Formula; Symmetry; Case; Functional; Remark; Calculated electronic band gap [eV]; measured
Ga2CaAs2; R-3m; -; DFT-PBEsol; -; 0.00; -
calcium monoaluminate; P21/m; -1.6% (001) biaxial strain; DFT-HSE06; -; 6.75; -
Zr2TiS2Se4; C2/m; +0.75% (010) biaxial strain; rVV10; doubtful: the gap is so narrow that the bands may be crossed or inverted; 0.13; -
VCrIr3Mn3; P-6m2; +2% uniaxial strain along [11-20]; DFT-HSE06; -; 0.00; -
AlGa2N2P; P3m1; +1% (11-20) biaxial strain; DFT-HSE06; -; 0.00; -
AlNaS2; R-3m; -; DFT-PBEsol; -; 2.49; -
Tl2LaAcSe4; P2/m; -; DFT-HSE06; -; 2.35; -
BaAsO3; Fm-3m; -; DD-PBE0; -; 1.45; -
Pb4CdSTe4; R-3m; +1% uniaxial strain along [1-100]; optB86b-vdW; -; 0.50; -
LiZn2ScSe4; I-42m; on the lattice of LiZn2GaSe4; DFT-HSE06; -; 3.26; -
PbZn2SeS3; Cm; constrained to the Zn2SnSeS3 lattice; evGW@r2SCAN; -; 1.72; -
GdRbS2; R-3m; -; DFT-HSE06; -; 3.04; GdRbS2 (R-3m): band gap = 3.86 eV (doped, band edge in photoluminescence excitation)
Sn5S2SeTe2; C2/m; -; B3LYP+SOC; -; 0.42; -
sodium zirconium oxide; C2/c; constrained to the Na2TiO3 lattice; DFT-HSE06; -; 5.59; -
CaB2GeO6; R-3; -; B3LYP; -; 6.71; -
chalcopyrite ZnSnN2; I-42d; -; B1WC; -; 1.07; -
In3Ru; P42/mnm; -2.4% (110) biaxial strain; DFT (LDA); doubtful: the gap is so narrow that the bands may be crossed or inverted; 0.02; -
AgNb; P4/nmm; -; vdW-DF; -; 0.00; -
ordered Si0.5Ge0.5; P3m1; at a pressure of 1.5 GPa; GW (G₀W₀@PBEsol); -; 0.92; Si0.5Ge0.5 (alloy, amorphous): optical gap = 1.43 eV (film, hydrogenated a-Si,Ge:H, about 50 at.% Ge, magnetron sputtered, Tauc plot)
GaIr2Mg; P4/mmm; +0.75% (100) biaxial strain; DFT-HSE06; -; 0.00; -
gamma-gallium monoselenide; R3m; +3% [11-20]/[1-100] shear strain; GW (G₀W₀@r2SCAN); -; 2.14; unstrained GaSe (R3m): band gap = 2.0 eV
Ru2Nb2CN2; Imm2; -; DFT-HSE06; -; 0.00; -
boron nitride; Fmm2; at a pressure of 1 GPa; rev-vdW-DF2; -; 3.21; BN (phase not stated) at ambient pressure: band gap = 5.8 eV (298 K)
MoZrTa2P4; Pmm2; constrained to the Ta2NbMoP4 lattice; SCAN; -; 0.00; -